DFT results

Formula	Space group	Case	Theory	Result	experimental value
hexagonal Hf3Ti2Ga3	P63/mcm	(0001) plane strained biaxially by +2.4%, remaining dimensions unchanged	PET-OMAD-S (machine-learned potential)	energy relative to the unstrained cell 18.25 meV/atom; mean in-plane stress, positive in tension 6.432 GPa	-
monoclinic Cd2SeTe	Cm	+1% (001) biaxial strain	PBEsol	longest distance from Te to its first shell of neighbours 2.834 Å; strain normal to the (001) plane -0.852 %	-
monoclinic Cd4SSeTe2	Pm	under uniaxial strain of -0.5% in the [010] direction	PBE	longest distance from Te to its first shell of neighbours 2.858 Å; mean transverse strain 0.164 %	-
cubic Cs2HgSe	Fm-3m	-	PBE+D3(BJ)	formation energy -0.80 eV per atom	-
TiTaCu2	Fm-3m	-	EAM (force field)	lowest optical phonon at the zone centre (negative if imaginary) 171.3 cm⁻¹	-
ZnSiS3	R3c	+2% uniaxial strain along [0001]	PET-OMat-S (machine-learned potential)	energy relative to the unstrained cell 2.356 meV/atom; uniaxial stress, positive in tension 2.124 GPa	-
hexagonal WMoS4	P-6m2	[0001] axis strained by +1.5%, remaining dimensions unchanged	r2SCAN	calculated band gap 1.08 eV	unstrained WMoS4 (alloy, P63/mmc): band gap 1.4 eV (photoluminescence at ambient conditions)
A15 trivanadium silicide	-	pressurized to 4 GPa	r2SCAN	volume 12.6 Å³ per atom	V3Si (Pm-3n) at ambient pressure: volume 13.30 Å³/atom (diffraction)